DFT results

At the r²SCAN level, Mg2Pt9Au (P4/mmm) shows a ρ of 18.02 g/cm^3, a mean nearest-neighbour distance of 2.767 Å, a unit cell dimension a of 3.929 Å, a c lattice constant of 11.94 Å and an average Au-site bond length (12 nearest neighbors) of 2.822 Å. At the r2SCAN+D3(BJ) level, C18H4F4N4S4 (P-1) shows an average volume per atom of 12.0 Å^3/atom. Experiment gives it a volume of 12.15 Å³/atom (93 K, diffraction). According to GGA-PBEsol, V2Ir (Fd-3m) has an average volume per atom of 12.9 Å^3/atom. According to HSE06, KClF6 (R-3m) (+1.6% equibiaxial strain in (11-20)) (remark: doubtful: two programs disagree under PBEsol) has an electron effective mass of 1.81 m_e. According to r²SCAN, ZrCr2AlC2 (P63/mmc) (on the lattice of TiCr2AlC2) has a mean nearest-neighbour distance of 2.123 Å and an average Zr-site bond length (6 nearest neighbors) of 2.281 Å. At the mBEEF level, VAu3 (I4/mmm) (remark: not the ground state) shows a density of electronic states g(E) within roughly 0.2 eV on either side of the Fermi level of 0.721 states/eV per atom, an average electron speed at the Fermi level of 3.389 10⁵ m/s, a spin polarization near the Fermi level of 42.76 % and a largest local magnetic moment (spin contribution) of 2.321 μ_B. According to MACE-MPA-0 (machine-learned potential), MoCo4Al5 (P4/mmm) (-3% biaxial strain in the (100) plane) has an energy relative to the unstrained structure of 16.59 meV atom⁻¹ and an average in-plane normal stress (+ tensile, − compressive) of -7.066 GPa. According to PBEsol+DMFT, FeRh4Si2 (R-3m) has a largest persistent d-electron local moment in the paramagnet of 2.798 μ_B and a maximum instantaneous local moment of a d shell of 2.954 μ_B. According to r2SCAN+SOC, Lu6Zn4CdSi (Cmmm) (remark: doubtful: it includes the strain energy of another functional's geometry) has a ΔHf of -0.41 eV atom⁻¹. At the LDA level, Mg2Ge (P4/nmm) shows a density of electronic states g(E) within roughly 0.2 eV on either side of the Fermi level of 0.275 states/eV per atom and a relative energy E_rel (reference: Fm-3m structure) of 82.25 meV atom⁻¹. At the r2SCAN+SOC level, Hf2RuAl3 (P63/mmc) shows an average volume per atom of 16.7 Å^3/atom. At the r2SCAN+rVV10 level, Cr2MoSe4Te2 (P3m1) (remark: not the ground state; doubtful) shows a ΔHf of -0.33 eV atom⁻¹. According to GGA-PBEsol, Sr6IrO (P-31m) (fixed Ba6IrO cell) has a calculated band gap of 0.00 eV. According to HSE06, Mg3BN3 (P4/mmm) (+0.75% equibiaxial strain in (100)) has a calculated band gap of 1.32 eV. At the HSE06 level, MgPbSe2 (I-42d) shows a calculated band gap of 1.64 eV. At the r²SCAN level, 2H-YCuO2 (P63/mmc) (+2.4% biaxial strain in the (10-10) plane) shows an average volume per atom of 15.8 Å^3/atom. According to GGA-PBEsol, CdSn4Se5 (I4/m) (-0.75% equibiaxial strain in (001)) has a (001) out-of-plane strain of 0.190 %. According to HSE06, LaIr2Ga2 (P4/nmm) has a compression modulus of 145 GPa. According to r2SCAN+D3(BJ), SrCuOF (P4/nmm) (remark: doubtful: the gap is so narrow that the bands may be inverted) has an electron effective mass of 0.45 m_e. According to HSE06, MgV2P2O10 (C2/m) (uniaxial [010] strain of +1%) has a calculated band gap of 3.67 eV. At the vdW-DF level, Zn2SnGeO6 (R3) shows an average volume per atom of 11.4 Å^3/atom. At the HSE06 level, Na2SeS (P63mc) ((10-10) biaxial strain, ε∥ = +1.6%, ε⊥ = 0) shows an electron effective mass of 0.42 m_e. According to optB88-vdW, AgCd2GaS4 (Pm) (remark: doubtful: it includes the strain energy of another functional's geometry) has a ΔHf of -0.60 eV atom⁻¹. At the r2SCAN+D3(BJ) level, orpiment (As2S3) (P21/c) shows a unit cell dimension a of 4.280 Å, a lattice parameter b of 9.610 Å, a c lattice constant of 12.17 Å, a ρ of 3.475 g/cm^3, a mean nearest-neighbour distance of 2.265 Å and an angle β between the conventional lattice vectors a and c of 110.1 °. Measurements on As2S3 (P21/c) find a = 4.263, b = 9.606, c = 12.184 Å (monoclinic alpha (orpiment), 300 K, P21/c setting, synchrotron powder XRD, on the paper's own axes) and a density of 3.5 g/cm³ (orpiment, specific gravity).